Calculated properties

PET-OMAD-S (machine-learned potential) run on SnPbSi6C4Ge4 (Amm2) finished: formation energy = 0.34 eV per atom
DFT (PBEsol) run on MnTiCl6 (R-3), +2.25% shear strain between [11-20] and [0001] finished: magnetic moment per atom = 0.62 μB/atom
HSE06 hybrid DFT run on Cr3W6Mo2 (C2/m) finished: average volume per atom = 14.7 Å³ per atom
PET-OMat-S (machine-learned potential) run on Pd6AuIn2 (C2/m) finished: average volume per atom = 16.7 Å³ per atom
PET-OMat-S+D3(BJ) (machine-learned potential) run on CB4Cl6O (R3m), external pressure of 1 GPa finished: average volume per atom = 19.9 Å³ per atom [experiment: CB4Cl6O (R3m) at ambient pressure: volume 22.69 Å³/atom (292 K, diffraction)]
PBEsol+U run on Ti2SiGeO8 (I-4m2) finished: electron effective mass = 3.04 m_e
PET-OMat-S (machine-learned potential) run on MnTiF6 (Fm-3m) finished: compression modulus = 71 GPa
rev-vdW-DF2 run on BaPbI (R-3m) finished: isotropic shear modulus μ (Hill approximation) = 7.81 GPa, Hill-averaged Young's modulus = 20.40 GPa, elastic stiffness constant C11 = 34.20 GPa, elastic stiffness constant C12 = 18.02 GPa, elastic stiffness constant C13 = 12.36 GPa, elastic stiffness constant C33 = 17.57 GPa